Computed values

## Mo5Ga (space group P-3m1), (10-14) surface
DFT (r2SCAN) results
vacuum work function: 4.36 eV

## AlPbS$_{4}$Sc (space group C2/m)
DFT (r2SCAN) results
magnetic moment per atom: 0.00 μB/atom

## Cs2LiSbCl6 (space group Fm-3m)
r²SCAN+rVV10 results
E$_{f}$: -1.86 eV per atom

## NbScSi$_{2}$ (space group P2$_{1}$/m)
DFT (r2SCAN) results
shear elastic modulus: 94 GPa
tensile modulus: 232 GPa

## LiZn5Ni24O30 (space group C2/m)
r²SCAN+U results
E$_{f}$: -1.31 eV per atom

## SrO (space group P63/mmc)
DFT (r2SCAN) results
B$_{0}$: 93 GPa
experiment: SrO (Fm-3m): bulk modulus = 88 GPa (ultrasonic pulse-echo)

## C$_{3}$Cr$_{4}$N (space group P-6m2)
DFT (r2SCAN) results
magnetic moment per atom: 0.00 μB/atom

## C$_{2}$Sc$_{3}$ (space group C2/m), (10-2) slab
DFT (r2SCAN) results
γ$_{surf}$: 1.29 J m⁻²

## Cs$_{6}$F$_{24}$Rb$_{8}$Si$_{4}$Te$_{3}$ (space group R-3m), (0001) slab
HSE06, as a correction to r²SCAN results
remark: about 0.6 eV more on a face of like energy
IP (HSE06, most stable facet): 3.15 eV
EA (HSE06): 0.21 eV

## B$_{2}$CdIr$_{5}$MgNi (space group Cmmm)
r²SCAN+U results
magnetic moment per atom: 0.00 μB/atom

## Hf$_{3}$MgN (space group P-3m1)
DFT (r2SCAN) results
E$_{f}$: -0.77 eV per atom

## CTiV (space group I-42d)
DFT (r2SCAN) results
atomic volume: 12.0 Å^3/atom